Computed values

According to SevenNet-l3i5 (machine-learned potential), TaCuGeSi (P4/nmm, No. 129) has a VRH shear modulus G of 61.33 GPa, a Young's modulus (Voigt–Reuss–Hill average) of 164.1 GPa, an elastic stiffness constant C11 of 227.0 GPa, an elastic stiffness constant C12 of 142.6 GPa, an elastic stiffness constant C13 of 133.3 GPa and an elastic stiffness constant C33 of 241.3 GPa.
At the GFN1-xTB (tight binding) level, BeSe (P4/nmm) (+0.5% uniaxial strain along [100]) shows a volume per atom of 19.4 Å³ per atom.
At the PET-OMat-S (machine-learned potential) level, Ni₃InAl₂ (P4/mmm, No. 123) shows a VRH shear modulus G of 62.59 GPa, a Young's modulus (Voigt–Reuss–Hill average) of 163.1 GPa, an elastic stiffness constant C11 of 186.2 GPa, an elastic stiffness constant C12 of 125.2 GPa, an elastic stiffness constant C13 of 102.0 GPa and an elastic stiffness constant C33 of 213.2 GPa.
At the HSE06 level, Ta2V3Cu (R-3m) shows a bulk modulus B of 208 GPa.
According to HSE06, ZrAuCd₄ (P6/mmm, No. 191) has a heat of formation of -0.10 eV atom⁻¹.
According to rev-vdW-DF2, GaAsSiS (P3m1, No. 156) has a harmonic mean of the directional hole effective masses of 0.323 m_0, a VRH shear modulus G of 21.71 GPa, a Young's modulus (Voigt–Reuss–Hill average) of 53.68 GPa, an elastic stiffness constant C11 of 120.9 GPa and an elastic stiffness constant C12 of 26.34 GPa.
At the PBEsol level, iron monoboride (FeB) (Cmcm, No. 63) (+1.2% biaxial strain in the (001) plane) shows a lowest zone-center optical phonon frequency (negative if imaginary) of 224.0 1/cm.
At the AM05+U level, rhombohedral lanthanum iron oxide shows a volume per atom of 11.9 Å³ per atom. Experimentally, LaFeO3 (Pnma) has a volume of 12.10 Å³/atom (50 K, diffraction).
At the LDA level, La₂Zr₂O₅Te₂ (I4/mmm, No. 139) shows an electron band mass of 0.76 m_0.
At the PBEsol level, SrMgZnGa₂ (I-4m2, No. 119) (at 1 GPa) shows an electronic density of states near the Fermi level (within about 0.2 eV) of 0.415 states/eV per atom.
At the PBEsol level, Hg4S3Se (I4/mmm) shows a volume per atom of 20.9 Å³ per atom.
According to LC-ωPBE, Li₂GeSSe₂ (Imm2, No. 44) has a lowest zone-center optical phonon frequency (negative if imaginary) of 53.64 1/cm.